Calculated properties

According to r²SCAN+rVV10, LiGe3SbTe5 in Cm (no spin) has a formation energy of -0.2 eV/atom. At the the study of a defect in HSE06 (with r²SCAN+rVV10's lattice and size correction) level, a Ti(Sb) center in ScSb3Te6 in R-3m shows a defect's donor level by HSE06, below the conduction-band bottom of 0.79 eV, a defect's acceptor level by HSE06, above the valence-band top of 0.88 eV and a defect's deepest level by HSE06, from the nearer band edge of 0.23 eV. According to r2SCAN meta-GGA, K3MnO4 in I-42m has a largest atomic moment of 1.47 μB, a magnetisation of 0.00 T and a lead of parallel spins over the best other order of -1 meV per magnetic atom. According to r2SCAN meta-GGA, CsKSnS3 in C2/m has a formation energy of -1.1 eV/atom. At the r²SCAN, with a whole hole level, Sc3InO in Pm-3m (element: O, hole: whole) shows a first inflection of the O K edge with a whole hole of 532.1 eV, a first peak of the O K edge with a whole hole of 532.6 eV, a cross-section at the first peak of the O K edge with a whole hole of 1.136 Mb and a tallest peak of the O K edge with a whole hole of 535.5 eV. At the r2SCAN meta-GGA level, the (100) surface of FePt2Cu in P4/mmm shows a surface energy of 2.1 J/m2. According to r2SCAN meta-GGA, Hf2Ti2N3 (31-1) in C2/m has an adsorption energy of whole H2O in r2SCAN of -0.81 eV. At the r²SCAN+rVV10 level, Bi7CuSb24Se48 in Cm shows a volume of 28 Å³/atom. According to PBE0, ZnInAlO4 in Cmcm has a formation energy of -2.1 eV/atom. According to r2SCAN meta-GGA, V3AlC2 in P63/mmc has a volume of 11 Å³/atom. According to r²SCAN+rVV10, MnGe2Se4 in Cm has a largest atomic moment of 3.64 μB, a magnetisation of 0.00 T, a size of the spin polarisation at Fermi level of 0.00 % and a lead of parallel spins over the best other order of -4 meV per magnetic atom. According to RPA, on RPBE's structures, ZrB (0001) in R-3m (sites: 1) has an adsorption energy of H in the RPA of -1.18 eV. According to HSE06 with spin-orbit coupling where it matters, averaged at 300 K, over all directions, ZnBeTe2 in I-42d has a mean hole mass in HSE06 of 0.43 mₑ. At the r2SCAN meta-GGA level, Sm2(CN2)3 in R-3c shows a density of 3.63 g/cm³ and an energy above competing phases of 35 meV/atom. According to r²SCAN+rVV10, AgSn15Te16 in Im-3m has a volume of 31 Å³/atom. At the r²SCANh level, TlCu15Mo8O32 in C2 shows a net magnetic moment of 0.0 μB/atom. According to r²SCAN+rVV10, CaZnSi in P63/mmc has a formation energy of -0.5 eV/atom. When SrIn2P2 (P63/mmc) is measured, the volume is 25.86 Å³/atom (90 K, diffraction). At the r2SCAN meta-GGA level, SrIn2P2 in P63/mmc shows a volume of 26 Å³/atom. At the revTPSS level, MnNi4 in I4/m shows a volume of 11 Å³/atom. At the DD-r²SCANH with spin-orbit coupling level, Cs2RbYF6 in Fm-3m shows a computed band gap of 11.8 eV. According to the study of a defect (r²SCAN, against HSE06's band edges, with one trapped carrier's self-interaction removed), an O(S) center in Mg3HgS4 in P-43m has a defect's formation energy in mid-gap, under the growth that favours it of 1.24 eV. At the r2SCAN meta-GGA level, In2TiO5 (101) in Pnma shows a surface energy of 0.9 J/m2. At the r²SCAN+rVV10 level, In3AsS3 in Cm shows a volume of 27 Å³/atom. At the HSE06 hybrid DFT level, SrMg2Ga2N4 in C2/m shows a volume of 13 Å³/atom.